First-principles data

Task: estimate the rev-vdW-DF2 result for Na₂MgGeS₄ [I4̄, No. 82].
Answer: V/N 23.7 Å^3/atom

Q: What does r²SCAN give for Ag₄(PO₄)I [P2₁/m, No. 11]?
A: The V/N is 16.6 Å^3/atom.

Q: What does HSE06+D3 give for HgZnCl₄ [P4̄2c, No. 112]?
A: The V/N is 26.2 Å^3/atom.

Q: What does rev-vdW-DF2 give for FeOCl-type titanium nitride bromide?
A: The V/N is 18.3 Å^3/atom.
When TiNBr (Pmmn) is measured, the volume is 18.26 Å³/atom (diffraction).

Task: estimate the r²SCAN result for KF₃ [P4/mbm, No. 127].
Answer: V/N 15.6 Å^3/atom

Q: What does r²SCAN give for Ba₃WO₆ (tribarium tungstate) [R3̄, No. 148]?
A: The V/N is 17.0 Å^3/atom.

Q: What does r²SCAN give for Mo2MnB4 [Immm]?
A: The V/N is 9.4 Å^3/atom.

Task: estimate the r2SCAN+rVV10 result for beta-BiI [C2/m].
Answer: V/N 40.5 Å^3/atom
As measured, BiI (C2/m) has a volume of 39.78 Å³/atom (diffraction).

Q: What does r²SCAN give for MgRh2Ga [Fm-3m]?
A: The V/N is 13.9 Å^3/atom.

Task: estimate the r²SCAN result for CsTlF₄ [Amm2, No. 38].
Answer: V/N 22.1 Å^3/atom

Q: What does r2SCAN+rVV10 give for Li7TlSe2 [I4/mmm]?
A: The V/N is 17.9 Å^3/atom.

Q: What does HSE give for rhombohedral potassium iodate?
A: The V/N is 18.5 Å^3/atom.
In experiments on KIO3 (P1), the volume is 17.78 Å³/atom (diffraction).